First-principles data

Q: What does DFT-PBE give for orthorhombic WIrO₅ (Amm2, #38) (biaxially strained by -0.8% in the (001) plane)?
A: The magnetization M is 0.00 Bohr magnetons per atom.

Q: What does DFT-PBE give for Fe6GaBi (P-6m2) (spins alternating (0001) planes)?
A: The magnetization M is 0.03 Bohr magnetons per atom.

Q: What does DFT-PBE give for trigonal Mn₂Zn₂SeTe₃ (P3m1, #156)?
A: The magnetization M is 1.20 Bohr magnetons per atom.

Q: What does DFT-PBEsol give for tetragonal Re₂K₃OBr₁₀ (I4/mmm, #139) (-2% [001] uniaxial strain)?
A: The magnetization M is 0.19 Bohr magnetons per atom.

Task: estimate the DFT (r2SCAN) result for PbFe2O3 (P21/m).
Answer: magnetization M 0.00 Bohr magnetons per atom

Q: What does PBE+U give for hexagonal GaBiMn₂O₅ (P6₃/mmc, #194)?
A: The magnetization M is 0.00 Bohr magnetons per atom.

Task: estimate the DFT-PBEsol result for orthorhombic CuPt₂Fe (Pmmm, #47) (-2% [010] uniaxial strain).
Answer: magnetization M 0.00 Bohr magnetons per atom

Q: What does HSEsol give for orthorhombic NbRuO₄ (Cmmm, #65) (+0.8% [100] uniaxial strain)?
A: The magnetization M is 0.18 Bohr magnetons per atom.

Task: estimate the DFT-PBEsol result for rock-salt EuS (Fm3̄m, #225) (-0.8% [111] uniaxial strain).
Answer: magnetization M 3.47 Bohr magnetons per atom
When unstrained EuS (Fm-3m) is measured, the saturation moment per atom is 3.42 μB.

Task: estimate the LAK result for α-Fe (+2.4% [001] uniaxial strain, lateral dimensions fixed).
Answer: magnetization M 2.62 Bohr magnetons per atom
As measured, unstrained Fe (Im-3m) has a saturation moment per atom of 2.221 μB (extrapolated to 0 K).

Q: What does DFT-PBE give for rhombohedral FeCrO₃ (R3c, #161) ((0001) plane strained biaxially by +2%, remaining dimensions unchanged)?
A: The magnetization M is 0.00 Bohr magnetons per atom.

Task: estimate the PBEsol+U result for Sr2Mn2O5 (Pbam) (+1.5% biaxial strain in the (010) plane) (remark: not the ground state).
Answer: magnetization M 0.89 Bohr magnetons per atom

Q: What does DFT-PBE give for Mn3Au2Al (Fd-3m)?
A: The magnetization M is 1.96 Bohr magnetons per atom.

Task: estimate the DFT (r2SCAN) result for trigonal MnCrSe₂ (P3̄m1, #164) (under 2.5 GPa) (remark: not the ground state).
Answer: magnetization M 2.00 Bohr magnetons per atom

Task: estimate the DFT-PBEsol result for PbFe2SnO6 (P4/mmm).
Answer: magnetization M 0.65 Bohr magnetons per atom

Q: What does LDA (VWN) give for tetragonal Ga₄Eu (I4/mmm, #139) (biaxially strained by +1.5% in the (001) plane)?
A: The magnetization M is 1.37 Bohr magnetons per atom.
Measurements on unstrained Ga4Eu (BaAl4-type tetragonal, I4/mmm) find a saturation moment per atom of 1.4 μB (single crystal, in a saturating field, 2 K, isothermal magnetisation).

Task: estimate the WC result for HfW2VO8 (P-4m2).
Answer: magnetization M 0.12 Bohr magnetons per atom

Q: What does PBE+rVV10L+U give for shandite-type Sn₂Co₃S₂ (biaxially strained by +1% in the (0001) plane)?
A: The magnetization M is 0.43 Bohr magnetons per atom.
In the lab, Sn2Co3S2 (R-3m) shows a net moment of 0.129 μB/atom (roughly, at 2 K, by SQUID magnetometry, on a single crystal).

Task: estimate the DFT-PBEsol result for rhombohedral NiMgO₂ (R3̄m, #166) (biaxially strained by +2.4% in the (0001) plane).
Answer: magnetization M 0.00 Bohr magnetons per atom

Q: What does DFT-PBEsol give for orthorhombic CoMnTi (Imma, #74)?
A: The magnetization M is 0.22 Bohr magnetons per atom.

Q: What does DFT-PBE give for hexagonal Co₁₃YSr₂B₂ (P6/mmm, #191)?
A: The magnetization M is 0.87 Bohr magnetons per atom.

Task: estimate the WC result for triclinic MnNaO₂ (P1̄, #2) (under 4.5 GPa).
Answer: magnetization M 0.00 Bohr magnetons per atom

Task: estimate the AM05 result for cubic Ru₂BaSrO₆ (Fm3̄m, #225) (biaxially strained by -1.5% in the (001) plane) (remark: doubtful).
Answer: magnetization M 0.30 Bohr magnetons per atom

Q: What does DFT (r2SCAN) give for α-MnSO₄ (magnetic ordering: ferromagnetic)?
A: The magnetization M is 0.83 Bohr magnetons per atom.

Task: estimate the hybrid DFT (HSE06) result for hexagonal MnTe ((0001) plane strained biaxially by +2.4%, remaining dimensions unchanged).
Answer: magnetization M 0.00 Bohr magnetons per atom

Task: estimate the DFT-PBEsol result for alpha′-FeCo (under 3 GPa).
Answer: magnetization M 2.22 Bohr magnetons per atom
As measured, FeCo (Pm-3m) has a net moment of 2.42 μB/atom (at room temperature, by vibrating sample magnetometry, on an annealed powder).

Q: What does DFT-PBEsol give for K2CoPdF6 (P4/mmm) (remark: doubtful: a missing or small moment may come from starting with too little spin, or none)?
A: The magnetization M is 0.26 Bohr magnetons per atom.

Task: estimate the LAK result for cubic AlFeY₂O₆ (Fm3̄m, #225) (under 5 GPa).
Answer: magnetization M 0.10 Bohr magnetons per atom

Task: estimate the DFT (r2SCAN) result for TiTaO4 (Cmmm).
Answer: magnetization M 0.13 Bohr magnetons per atom

Task: estimate the PBE+U result for Gd2Zn2O5 (C2/c).
Answer: magnetization M 1.56 Bohr magnetons per atom

Q: What does DFT-PBEsol give for face-centered cubic Co ((110) plane strained biaxially by +1%, remaining dimensions unchanged)?
A: The magnetization M is 1.69 Bohr magnetons per atom.
Experiment gives unstrained Co (fcc, Fm-3m) a saturation moment per atom of 1.7 μB (bulk phase value).

Task: estimate the DFT-PBEsol result for rhombohedral PbEuSeTe (R3m, #160).
Answer: magnetization M 1.75 Bohr magnetons per atom